According to PBE, hcp elemental magnesium (biaxially strained by +3% in the (0001) plane) has a volume of 23.8 Å³ per atom. Experimentally, unstrained Mg (P63/mmc) has a volume of 23.79 Å³/atom (diffraction).
According to PBE, bcc elemental rubidium (biaxially strained by +1.6% in the (111) plane) has a density of states within about 0.2 eV of the Fermi level of 0.892 states/eV per atom, a mean Fermi velocity of 7.344 10⁵ m/s, a Drude plasma energy (mean over directions) of 3.774 eV, a Drude plasma energy (in the basal plane) of 3.774 eV, a Drude plasma energy (along c) of 3.774 eV and a resistivity times mean free path, ρλ (mean over directions) of 25.21 10⁻¹⁶ Ω m². As measured, unstrained Rb (Im-3m) has a plasma energy of 3.65 eV (from optical plasma edge, core polarisation neglected).
At the r2SCAN level, NaTaN<sub>2</sub> (space group #166) ((11-20) plane strained biaxially by -2.4%, remaining dimensions unchanged) shows a mean distance to the nearest neighbour of 2.161 Å, a shortest distance from N to its first shell of neighbours of 2.078 Å and a longest distance from N to its first shell of neighbours of 2.099 Å.
According to PBEsol, beta-elemental tin (under 4 GPa) has a volume of 25.3 Å³ per atom. Experimentally, Sn (I41/amd) at ambient pressure has a volume of 27.06 Å³/atom (298 K, diffraction).
According to PET-OMAD-S (machine-learned potential), 4H-ZnS (space group P63mc) (started as P63mc) has a formation energy of -0.83 eV per atom. Measurements on ZnS (sphalerite, F-43m) find a formation enthalpy of -206 kJ/mol (298 K).
At the PBEsol level, wurtzite cadmium monosulfide (space group #186) (under 6 GPa) shows a calculated smallest direct gap of 1.258 eV. Experimentally, CdS (P63mc) at ambient pressure has a band gap of 2.5 eV (298 K).
At the PBEsol level, TiTaMo<sub>2</sub> (space group #99) shows a lowest optical phonon at the zone centre (negative if imaginary) of 123.0 cm⁻¹, a resistivity from phonons at 300 K (in the basal plane) of 13.76 μΩ cm, a resistivity from phonons at 300 K (along c) of 18.68 μΩ cm, an electron-phonon coupling constant λ of 0.593 and an electrons' mean free path at 300 K of 4.804 nm.
According to PBEsol, CaZn<sub>2</sub>P<sub>2</sub> (space group #164) (-1% [0001] uniaxial strain) has a volume of 18.4 Å³ per atom. When unstrained CaZn2P2 (P-3m1) is measured, the volume is 19.31 Å³/atom (diffraction).
According to r2SCAN, TiWAl<sub>2</sub> (space group #123) has a lowest optical phonon at the zone centre (negative if imaginary) of 118.9 cm⁻¹.
According to PBEsol, ordered ZnS<sub>0.5</sub>Te<sub>0.5</sub> (space group #115) (biaxially strained by +1.5% in the (001) plane) has a volume of 23.6 Å³ per atom.
At the HSEsol level, cuprite red copper oxide (biaxially strained by +1% in the (001) plane) shows a calculated band gap of 2.02 eV. Measurements on unstrained Cu2O (cubic, Pn-3m) find a band gap of 2.17 eV (298 K).
At the MACE-MPA-0+D3(BJ) (machine-learned potential) level, YAlN<sub>2</sub> (space group #156) (biaxially strained by +1.5% in the (0001) plane) shows an energy relative to the unstrained cell of 3.659 meV/atom and a mean in-plane stress, positive in tension of 2.594 GPa.
At the revPBE level, zinc-blende boron monophosphide (-3% [111] uniaxial strain) shows an energy relative to the unstrained cell of 13.88 meV/atom and a uniaxial stress, positive in tension of -12.79 GPa.
At the PBEsol level, ScInGaN3 (space group P3m1) shows a shear modulus (Hill average) of 106.3 GPa, a Young's modulus (Hill average) of 271.6 GPa, an elastic constant C11 of 377.5 GPa, an elastic constant C12 of 139.3 GPa and an elastic constant C13 of 101.0 GPa.
According to GW (G0W0 from PBE), BeCdSSe (space group #156) ((0001) plane strained biaxially by -2.25%, remaining dimensions unchanged) has a calculated smallest direct gap of 1.876 eV.
According to MACE-MPA-0 (machine-learned potential), TiRhCoAl (space group #99) has a bulk modulus of 190 GPa.
At the MEAM (force field) level, B20 PtAl (space group P213) (at 7.5 GPa) shows a volume of 14.1 Å³ per atom.
At the PET-OMAD-S (machine-learned potential) level, ZrSnS<sub>4</sub> (space group #82) shows an elastic constant C44 of 9.73 GPa, a Poisson's ratio (Hill average) of 0.265, a longitudinal speed of sound in a polycrystal of 2.422 km/s, a transverse speed of sound in a polycrystal of 1.369 km/s and an elastic Debye temperature of 148.8 K.
According to PBEsol, ε-ZrH2 (space group I4/mmm) (at 15 GPa) has a bulk modulus of 195 GPa. Experiment gives ZrH2 (I4/mmm) at ambient pressure a bulk modulus of 125 GPa.
At the PBEsol level, Hf<sub>2</sub>ZrCN<sub>2</sub> (space group #156) shows a bulk modulus of 263 GPa.
According to SevenNet-0 (machine-learned potential), MgAuSn (space group #186) has an elastic constant C44 of 13.49 GPa, a Poisson's ratio (Hill average) of 0.430, a longitudinal speed of sound in a polycrystal of 2.831 km/s, a transverse speed of sound in a polycrystal of 0.991 km/s and an elastic Debye temperature of 118.1 K.
According to r2SCAN, ordered Ga<sub>0.5</sub>Al<sub>0.5</sub>Sb (space group #115) has a calculated band gap of 0.72 eV.
At the MEAM (force field) level, Li (space group Fm-3m) shows a volume of 21.3 Å³ per atom. Experiment gives it a volume of 21.35 Å³/atom (diffraction).
According to PBE, YNi<sub>2</sub>Si<sub>2</sub> (space group #139) has a formation energy of -0.85 eV per atom.